When monoclinic AuNaH2O2 in Pm is calculated with r2SCAN+D4 (remark: doubtful: it includes the strain energy of another functional's geometry), the formation energy is -0.75 eV/atom.
When Ni2CuSn in Amm2 is calculated with GGA-PBEsol, the formation energy is -0.17 eV/atom.
We ran GGA-PBEsol on GeBi2Te4 in I-4m2 and found that its formation energy is -0.05 eV/atom. In the lab, GeBi2Te4 (alloy, R-3m) shows a formation enthalpy of -114 kJ/mol (quantitative DTA).
We ran GGA-PBEsol on cubic TiZrBa2O6 in Fm-3m and found that its formation energy is -3.31 eV/atom.
When hexagonal Sn3Zr5 in P6_3/mcm is calculated with MS2 (remark: doubtful: it includes the strain energy of another functional's geometry), the formation energy is -0.69 eV/atom. Experiment gives Sn3Zr5 (P63/mcm) a formation enthalpy of -569.6 kJ/mol, or -0.7379 eV/atom (direct synthesis calorimetry).
When cubic NbTiBaKO6 in F-43m is calculated with DFT-LDA (remark: doubtful: it includes the strain energy of another functional's geometry), the formation energy is -3.19 eV/atom.
When orthorhombic CuAgAs2S2 in Pmn2_1 is calculated with GGA-PBE, the formation energy is -0.12 eV/atom.
We ran revPBE on tetragonal AlTiBi2O6 in P4/mmm and found that its formation energy is -1.89 eV/atom.
When trigonal InB2Sb3 in P3m1 is calculated with PET-OMat-S (machine-learned potential), the formation energy is 0.39 eV/atom.
We ran MACE-MPA-0 (machine-learned potential) on orthorhombic AlGaN2 in Pna2_1 and found that its formation energy is -1.00 eV/atom.
We ran DFT-LDA on Si3C2Ge in P63mc (remark: doubtful: it includes the strain energy of another functional's geometry) and found that its formation energy is 0.18 eV/atom.
We ran GGA-PBEsol on monoclinic NaKH2Te2 in Pm (remark: doubtful: it includes the strain energy of another functional's geometry) and found that its formation energy is -0.40 eV/atom.
We ran GGA-PBE on InH2F in P4/mmm and found that its formation energy is -0.67 eV/atom.
When CO2 in Fm-3m is calculated with r2SCAN meta-GGA, the formation energy is 2.49 eV/atom.
When rhombohedral WHf4Si5 in R-3m is calculated with PET-MAD-S 1.6 (machine-learned potential), the formation energy is -0.38 eV/atom.
When hexagonal ReTiS4 in P-6m2 is calculated with r2SCAN meta-GGA (remark: doubtful: it includes the strain energy of another functional's geometry), the formation energy is -0.85 eV/atom.
We ran GGA-PBEsol on KBiZr2O6 in P4/mmm and found that its formation energy is -2.59 eV/atom.
When KBiTi2O6 in Fm-3m is calculated with r2SCAN meta-GGA, the formation energy is -2.56 eV/atom.
When trigonal PbHgSe2 in P3m1 is calculated with PBE+D3(BJ), the formation energy is -0.20 eV/atom.
When hexagonal InBN2 in P-6m2 is calculated with rev-vdW-DF2, the formation energy is 1.10 eV/atom.
We ran PET-OMAD-S (machine-learned potential) on alpha-Ti3Au and found that its formation energy is -0.28 eV/atom.
We ran rev-vdW-DF2 on ZrSiN2O in Cc (remark: doubtful: it includes the strain energy of another functional's geometry) and found that its formation energy is -1.90 eV/atom.
When tetragonal Sn3ZnO4 in P4mm is calculated with optB88-vdW, the formation energy is -1.40 eV/atom.
We ran GGA-PBEsol on orthorhombic PdCoHfSi2 in Cmme and found that its formation energy is -0.78 eV/atom.
We ran WC on tetragonal Nb2PbLi2O7 in I4/mmm (remark: doubtful: it includes the strain energy of another functional's geometry) and found that its formation energy is -2.38 eV/atom.
We ran GGA-PBEsol on trigonal NbSi7C8 in P3m1 and found that its formation energy is -0.16 eV/atom.
We ran MACE-MPA-0 (machine-learned potential) on tetragonal Hf2LaKS6 in P4/mmm and found that its formation energy is -1.60 eV/atom.
We ran r2SCAN meta-GGA on trigonal ZnMgO2 in P3m1 and found that its formation energy is -2.25 eV/atom.
We ran GGA-PBE on Ba2LaTaO6 in P4/mmm (remark: doubtful: it includes the strain energy of another functional's geometry) and found that its formation energy is -2.80 eV/atom.
We ran SevenNet-0 (machine-learned potential) on monoclinic Sn3S4Se2 in C2/m (C2/m-ordered, unlike-pair fraction 39%) (remark: doubtful: it includes the strain energy of another functional's geometry) and found that its formation energy is -0.35 eV/atom.
When tetragonal AlIrRuTi in P4mm is calculated with GGA-PBE, the formation energy is -0.90 eV/atom.
When monoclinic AlSc5N6 in C2/m is calculated with MACE-MPA-0 (machine-learned potential), the formation energy is -1.78 eV/atom.